Computed values

When ordered Sn₀.₂Si₀.₃Ge₀.₅ (R3m) is calculated with GGA-PBEsol, the lattice constant a is 4.076 Å, the lattice constant c is 50.12 Å, the density is 4.730 g/cm³ and the mean distance to the nearest neighbour is 2.442 Å.
When sodium manganese(III) oxide (P-1) (pressure: 4.5 GPa) is calculated with MACE-MPA-0 (machine-learned potential), the volume is 11.0 Å³/atom. When NaMnO2 (C2/m) at ambient pressure is measured, the volume is 10.70 Å³/atom (diffraction).
When NaAgB₂Se₄ (I422) is calculated with GGA-PBEsol, the lattice constant a is 7.207 Å, the lattice constant c is 5.584 Å, the density is 5.364 g/cm³, the mean distance to the nearest neighbour is 2.256 Å, the shortest distance from Ag to its first shell of neighbours is 2.792 Å and the longest distance from Ag to its first shell of neighbours is 3.075 Å.
When Ga3Al3NAs5 (Pmm2) (-0.8% biaxial strain in the (001) plane) is calculated with GGA-PBE, the lattice constant a is 3.901 Å, the lattice constant b is 3.901 Å, the lattice constant c is 16.65 Å, the density is 4.448 g/cm³, the mean distance to the nearest neighbour is 2.374 Å and the shortest distance from Ga to its first shell of neighbours is 2.163 Å.
We ran r²SCAN+rVV10 on HfWO5 (I4mm) (remark: doubtful: it includes the strain energy of another functional's geometry) and found that its formation energy is -2.75 eV/atom.
When Ti₃CoPd₂Ge₃ (Amm2) (-2% axial strain in the [001] direction) is calculated with GGA-PBE, the longest distance from Ti to its first shell of neighbours is 3.091 Å and the mean transverse strain is 0.725 %.
When perovskite potassium metatantalate ((001) in-plane biaxial strain of -0.8%) is calculated with MACE-MPA-0 (machine-learned potential), the volume is 12.9 Å³/atom. In the lab, unstrained KTaO3 (Pm-3m) shows a volume of 12.69 Å³/atom (298 K, diffraction).
When BaEuAl₈ (Cmmm) is calculated with MACE-MPA-0 (machine-learned potential), the volume is 22.3 Å³/atom.
When HgZn₃S₂Se₂ (P3m1) is calculated with r²SCAN+D3(BJ), the elastic constant C33 is 129.0 GPa, the elastic constant C44 is 21.96 GPa, the Poisson's ratio (Hill average) is 0.332, the longitudinal speed of sound in a polycrystal is 4.220 km/s, the transverse speed of sound in a polycrystal is 2.119 km/s and the elastic Debye temperature is 251.4 K.
We ran HSEsol on a freestanding sheet of ordered SnS₁.₂₅Se₀.₇₅ (uniaxial strain of +1% in the sheet plane, transverse to the shortest primitive vector) and found that its theoretical smallest direct gap is 1.722 eV.
When Fe₁₅Co (Pm-3m) is calculated with GGA-PBEsol, the lattice constant a is 5.604 Å, the density is 8.461 g/cm³ and the mean distance to the nearest neighbour is 2.426 Å.
When Bi₂Te₂Se (R-3m) ((0001) in-plane biaxial strain of -1.5%) is calculated with SevenNet-0+D3(BJ) (machine-learned potential), the volume is 31.3 Å³/atom.
We ran r²SCAN on CaTiPd₄P₄ (C2/m) and found that its density is 6.646 g/cm³, its mean distance to the nearest neighbour is 2.346 Å, its lattice constant a is 11.43 Å, its lattice constant b is 3.877 Å, its lattice constant c is 7.664 Å and its β of the conventional cell is 110.2 °.
We ran SevenNet-l3i5 (machine-learned potential) on WMoN2 (P-3m1) (-1.5% biaxial strain in the (0001) plane) and found that its volume is 10.1 Å³/atom.
When Rb₂SBr₃I₃ (R3m) (+4.5% [0001]/[1-100] shear strain) is calculated with PBE0@PBE, the theoretical smallest direct gap is 2.429 eV.
When palladium diphosphide (C2/c) is calculated with SevenNet-l3i5 (machine-learned potential), the volume is 17.1 Å³/atom.
We ran EAM (force field) on Co3Au5 (P4mm) and found that its elastic constant C44 is 62.02 GPa.
We ran r²SCAN on GaAl₂P₃ (Cm) (remark: doubtful: it includes the strain energy of another functional's geometry) and found that its formation energy is -0.67 eV/atom.
When PtNiGeSi (Pmc2₁) is calculated with PET-OMat-S (machine-learned potential), the formation energy is -0.44 eV/atom.
When Hf₂S₃O (P2₁) is calculated with PET-MAD-S 1.6 (machine-learned potential), the volume is 18.8 Å³/atom.
When VTiNbO6 (Cm) is calculated with r²SCAN, the magnetic moment is 0.22 μB/atom.
When Mg₃CTe (Pm-3m) is calculated with PBEsol+D3(BJ), the volume is 17.4 Å³/atom.
When Li2Mg2CO (R3m) is calculated with PBE+D3 (remark: doubtful: it includes the strain energy of another functional's geometry), the formation energy is -0.72 eV/atom.
We ran GGA-PBE on Sr₃Dy₂CoCd₄ (P4/mmm) and found that its lattice constant a is 3.833 Å and its lattice constant c is 19.56 Å.